Co2CaO4 (Cmcm) | MS2 | calculated electronic band gap 1.06 eV
In6As5N (P31m) | r²SCAN | volume per atom 25.8 A^3/atom
K2TaBiO6 (P4/mmm), on the lattice of K2TaNbO6 | PBEsol | calculated electronic band gap 0.00 eV
germanium selenide (P63mc) | rev-vdW-DF2 | volume per atom 28.6 A^3/atom [experiment: GeSe (Pnma): volume 22.91 Å³/atom (diffraction)]
NiCoSi4 (R-3m), (0001)-plane biaxial strain: -2.4% | r²SCAN+rVV10 | calculated electronic band gap 0.00 eV
Ti4LiRbO8 (F-43m) | MACE-MPA-0 (machine-learned potential) | bulk modulus 135 GPa
Cs3KBrICl2 (P4/mmm), shear strain of +1.5% between the [001] and [100] directions | LDA | hole eff. mass (directional harmonic avg.) 0.887 m_0 | total energy per atom referenced to zero strain 0.115 meV/atom | stress in shear 0.058 GPa
NbGaBa2O6 (Pmm2) | PBE | crystal density 6.486 g/cc | mean nearest-neighbor separation 2.141 Å | lattice parameter a 4.050 Å | b 8.259 Å | lattice constant c 4.082 Å | mean distance d_avg of the 5 nearest atoms from the Nb site 1.984 Å
SmOCl (P4/nmm) | HSE06 | magnetic moment per atom 1.67 μ_B/atom
Zr5C2As3 (R-3m) | LAK | near-Fermi-level density of states (DOS, window half-width ≈ 0.2 eV) 0.285 states/eV per atom
Ti4CN3 (Cmmm) | PET-MAD-S 1.6 (machine-learned potential) | volume per atom 9.7 A^3/atom
YTaBr7Cl (P1) | optB88-vdW (remark: doubtful) | conduction-band effective mass 1.79 m_0